Q: What does HSE06+D3 give for C9H8BrNS (space group P-1) (at 0.5 GPa) (remark: doubtful: the cells may differ in a second way, such as a distortion that only some of them made, so their differences needn't come from the stated change)?
A: The computed minimum direct energy gap is 3.048 eV.

Task: estimate the HSE06+D3(BJ) result for Ti4ZrSe10 (space group P-3m1) (+0.75% shear strain between [1-100] and [11-20]) (remark: doubtful).
Answer: computed minimum direct energy gap 0.688 eV

Task: estimate the GW (G0W0@HSE06) result for ordered In0.625Al0.125Ga0.25P0.125As0.875 (space group Pm) (-3% biaxial strain in the (100) plane).
Answer: computed minimum direct energy gap 0.923 eV

Experiment gives unstrained SiO2 (P42/mnm) an optical gap of 8.75 eV (single crystal, 290 K, optical absorption threshold).
Task: estimate the DFT-HSE06 result for SiO2 (space group P21/c) (-2% biaxial strain in the (001) plane).
Answer: computed minimum direct energy gap 7.553 eV

Q: What does PBEsol+D3(BJ) give for C6H22Br4N2Sn (space group P-1)?
A: The computed minimum direct energy gap is 4.001 eV.

Task: estimate the DFT-HSE06 result for RaAs2O6 (space group P-31m) (+2.4% uniaxial strain along [1-100], other dimensions held).
Answer: computed minimum direct energy gap 5.160 eV, E(ε) − E(0) 6.050 meV per atom and uniaxial stress σ (positive in tension) 6.099 GPa

Q: What does DD-r2SCANH give for AsOF (space group P21) (started as P1)?
A: The computed minimum direct energy gap is 7.200 eV.

Task: estimate the vdW-DF-C09 result for ordered MgS0.125Se0.875 (space group P3m1).
Answer: computed minimum direct energy gap 2.851 eV

Task: estimate the DFT-HSE06 result for ordered Pb3Cd2Se2Te0.5S2.5 (space group Pm) (-4.5% uniaxial strain along [100], other dimensions held).
Answer: computed minimum direct energy gap 0.693 eV

Task: estimate the HSE06+D3 result for C3Te8 (space group P-1).
Answer: computed minimum direct energy gap 1.250 eV

Q: What does DD-r2SCANH give for C6H9N3S2 (space group P21) (+1.5% biaxial strain in the (001) plane)?
A: The computed minimum direct energy gap is 4.210 eV.

Task: estimate the DFT-HSE06 result for V2MoO8 (space group C2/m).
Answer: computed minimum direct energy gap 1.826 eV